{"formula": "Bi2Sb2SeTe5", "sg": "Cm", "case": "neutral Bi-site vacancy (site 1 of 2), 30-atom host supercell", "xc": "DFT (LDA)", "remark": "doubtful", "total spin moment per cell [μB]": 0.001, "largest local spin magnetic moment μ_spin [μB]": 0.000}
{"formula": "ordered In0.8Al0.2As", "sg": "R3m", "case": "(11-20) face, film 8.6 angstroms in thickness", "xc": "DFT (PBE)", "EA [eV]": 4.1}
{"formula": "α-lead difluoride", "case": "(010) face, film 7.7 angstroms in thickness", "xc": "PET-OMAD-S (machine-learned potential)", "surface formation energy [J/m^2]": 0.3}
{"formula": "YAlO3 (yttrium orthoaluminate)", "sg": "R-3c", "case": "(11-20) face, film 5.3 angstroms in thickness", "xc": "DFT (PBE)", "EA [eV]": 2.3}
{"formula": "Mg3Cd", "sg": "Pm-3m", "case": "(111) surface, 5.1 Å film", "xc": "DFT (PBEsol)", "surface formation energy [J/m^2]": 0.6}
{"formula": "theta-aluminium oxide", "case": "(100) face, film 5.8 angstroms in thickness", "xc": "rev-vdW-DF2", "remark": "doubtful: it includes the strain energy of another functional's geometry", "surface formation energy [J/m^2]": 0.9, "experimental value": "Al2O3 (phase not stated): mean surface energy = 0.905 J/m² (face)"}
{"formula": "Al4TeSeS2", "case": "sheet", "xc": "DFT (PBEsol)", "remark": "doubtful", "ionization energy [eV]": 5.5}
{"formula": "ordered NbS0.5Se1.5", "sg": "P3m1", "xc": "PBE+D2", "remark": "doubtful", "electronic DOS in a window of about ±0.4 eV centered on the Fermi energy [states/eV per atom]": 0.704}
{"formula": "WPtPd", "sg": "Imm2", "case": "neutral Pd-on-W antisite, under -1.2% of biaxial strain in the (001) plane (on the ordered crystal's own axes), 27-atom cell, from the pure elements", "xc": "BLYP", "remark": "doubtful: it includes the strain energy of another functional's geometry", "formation enthalpy [eV]": 0.5}
{"formula": "ordered Ba0.5Ca0.5Sb2", "sg": "Pm", "case": "neutral Sb-site vacancy (site 3 of 4), 24 atoms per supercell, pure elements as reference", "xc": "DFT (PBEsol)", "formation enthalpy [eV]": 0.8}
{"formula": "BaNb3O6", "sg": "R3m", "xc": "DFT (PBEsol)", "electronic DOS in a window of about ±0.4 eV centered on the Fermi energy [states/eV per atom]": 0.405}
{"formula": "Sc2ZnPb", "sg": "P4/mmm", "case": "(110) face, film 7.4 angstroms in thickness", "xc": "DFT (PBEsol)", "electronic DOS in a window of about ±0.2 eV centered on the Fermi energy [states/eV per atom]": 1.004}
{"formula": "InGaSb2", "sg": "P3m1", "case": "Se substituting for Sb (site 5 of 6), 1 in 18", "xc": "DFT (LDA)", "remark": "doubtful", "substitutional energy [eV]": -0.5}
{"formula": "ordered W0.6Mo0.4Si2", "sg": "C2/m", "xc": "DFT (PBE)", "remark": "doubtful: it includes the strain energy of another functional's geometry", "E_form [eV atom⁻¹]": -0.4}
{"formula": "RbLuSe2", "sg": "R-3m", "xc": "DFT (PBE)", "cell volume per atom [Å3/atom]": 30, "experimental value": "volume = 29.06 Å³/atom (153 K, diffraction)"}
{"formula": "h-BN-type magnesia", "case": "(0001) face, film 12.7 angstroms in thickness", "xc": "hybrid DFT (HSE06)", "calculated minimum vertical band gap [eV]": 4.832, "experimental value": "bulk MgO (rocksalt, Fm-3m): band gap = 7.77 eV (300 K)"}
{"formula": "InTe (indium monotelluride)", "sg": "Fm-3m", "case": "(001) face, film 15.7 angstroms in thickness", "xc": "PW91", "electronic DOS in a window of about ±0.2 eV centered on the Fermi energy [states/eV per atom]": 0.482}
{"formula": "ScVSi2", "sg": "Pmc21", "case": "(010) face, film 15.1 angstroms in thickness", "xc": "DFT (LDA)", "electronic DOS in a window of about ±0.2 eV centered on the Fermi energy [states/eV per atom]": 0.665}
{"formula": "Mg2SnS3", "sg": "P-3m1", "case": "(10-10) face, film 13.1 angstroms in thickness", "xc": "DFT (r2SCAN)", "EA [eV]": 2.9}
{"formula": "MoReS4", "sg": "Pmma", "case": "sheet, 3 layers thick", "xc": "rev-vdW-DF2", "workfunction [eV]": 4.4}
{"formula": "CsSi", "sg": "Cmcm", "case": "(001) surface, 11.7 Å film", "xc": "AM05", "electronic DOS in a window of about ±0.2 eV centered on the Fermi energy [states/eV per atom]": 0.311}
{"formula": "ScOs2", "sg": "P63/mmc", "case": "Ti replacing Sc, 1 out of 12", "xc": "DFT (PBEsol)", "substitutional energy [eV]": 0.7}
{"formula": "Si5C3Ge2", "sg": "Imm2", "xc": "DFT (PBEsol)", "electronic DOS in a window of about ±0.4 eV centered on the Fermi energy [states/eV per atom]": 0.157}
{"formula": "Cu2InAlO4", "sg": "C2/m", "xc": "DFT (LDA)", "E_form [eV atom⁻¹]": -1.8}
{"formula": "η-AuSn4", "sg": "Ccce", "case": "(001) face, film 6.5 angstroms in thickness", "xc": "DFT (PBEsol)", "electronic DOS in a window of about ±0.2 eV centered on the Fermi energy [states/eV per atom]": 0.451}
{"formula": "CdTe (cadmium telluride)", "case": "(110) face, film 7.0 angstroms in thickness", "xc": "LAK", "remark": "doubtful: it includes the strain energy of another functional's geometry", "surface formation energy [J/m^2]": 0.3}
{"formula": "ScAl3C3", "sg": "P63/mmc", "case": "neutral O at an interstitial site, 42-atom host supercell", "xc": "hybrid DFT (HSE06)", "calculated max. energy gap near E_F [eV]": 0.647, "calculated HOMO-LUMO energy gap ΔE_HL [eV]": 0.000}
{"formula": "elpasolite Rb2KVF6", "xc": "PW91", "largest local spin magnetic moment μ_spin [μB]": 1.836}
{"formula": "TaTe4 (tantalum tetratelluride)", "sg": "P4/mcc", "case": "(110) face, film 18.8 angstroms in thickness", "xc": "PET-MAD-S 1.6 (machine-learned potential)", "surface formation energy [J/m^2]": 0.1}
{"formula": "SnGeSi4", "sg": "Imm2", "case": "neutral antisite Sn on the Ge sublattice, 30-atom host supercell", "xc": "DFT (LDA)", "calculated max. energy gap near E_F [eV]": 0.281, "calculated HOMO-LUMO energy gap ΔE_HL [eV]": 0.281}
{"formula": "Hf2TaC3", "sg": "I4/mmm", "case": "(001) face, film 20.6 angstroms in thickness", "xc": "DFT (PBE)", "workfunction [eV]": 3.4}
{"formula": "NaZnSb (sodium zinc antimonide)", "sg": "P4/nmm", "case": "(100) face, film 11.0 angstroms in thickness", "xc": "DFT (r2SCAN)", "calculated minimum vertical band gap [eV]": 0.210}